LiScTe2 [P3m1], (10-13) surface / DFT-r2SCAN / surface energy 0.4 J/m2
Ag3Bi4O12 [R-3] / DFT-r2SCAN / volume 14 Å³/atom
Bi6Mg16O25 [C2/m] / r2SCAN+U / computed band gap 1.4 eV
TiTaReAg [P4/nmm] / DFT-r2SCAN / net magnetic moment 0.0 μB/atom
ordered Hf0.2Ti0.8O2 [P-42_1m] / DFT-r2SCAN / volume 11 Å³/atom
Li2ZnSiS4 [Pc], (032) slab / DFT-r2SCAN (remark: perhaps lowered by a distortion) / surface energy 0.5 J/m2
Hf3Sn2C2 [P-3m1] / DFT-r2SCAN / volume 17 Å³/atom
GaAl3Te5 [R32] / r2SCAN+rVV10 / net magnetic moment 0.0 μB/atom
Ag16Hg7RhSi8O32 [Cmm2] / DFT-r2SCAN / volume 14 Å³/atom
cubic MoF6 / optB86b-vdW / volume 19 Å³/atom; vs measured: MoF6 (Pnma): volume 14.84 Å³/atom (diffraction)
V3Se4 [P6_3/m], (21-30) slab / DFT-PBEsol / work function 4.9 eV
Ti3Ge [I-4] / DFT-r2SCAN (remark: the magnetic order is undecided) / net magnetic moment 0.0 μB/atom
Mg2InO2(BO3) ludwigite / r2SCAN+rVV10 / net magnetic moment 0.0 μB/atom
RbTaNb12O33 [Pmmm] / DFT-r2SCAN / shear modulus 37 GPa / Young's modulus 94 GPa
Au2NiAl [P4mm] / DFT-r2SCAN / density 13.53 g/cm³ / energy above competing phases 62 meV/atom / cohesive energy 4.05 eV/atom / states at Fermi level 0.34 per eV per atom
Sr2YGa2S6F [P-42_1m] / r2SCAN+rVV10 / net magnetic moment 0.0 μB/atom
LiAl2AsS2 [Cmc21] / DFT-r2SCAN / shear modulus 28 GPa / Young's modulus 71 GPa
Ni3In2Rh3O12 [R3] / DFT-r2SCAN / density 7.13 g/cm³ / cohesive energy 4.61 eV/atom / states at Fermi level 0.407 per eV per atom
La3Lu3MoSn2 [P-62m] / DFT-r2SCAN / density 7.95 g/cm³ / energy above competing phases 39 meV/atom / cohesive energy 4.56 eV/atom / states at Fermi level 0.55 per eV per atom
Cu11Au7Si2 [Cm], (010) slab / DFT-r2SCAN / surface energy 1.2 J/m2
HfPt6Ag [P4/mmm] / DFT-r2SCAN / formation energy -0.6 eV/atom
langbeinite-type Cs2Mg2W3O12 / DFT-r2SCAN / computed band gap 5.4 eV
MgAs2O6 [C2/c] / DFT-HSE06 / computed band gap 5.1 eV
Co8Pt16BP3 [Pmm2], (010) slab / DFT-r2SCAN / adsorption energy of H2O by r2SCAN -0.40 eV / adsorption energy of NH3 by r2SCAN -0.71 eV / adsorption energy of H2O less that of NH3 by r2SCAN 0.31 eV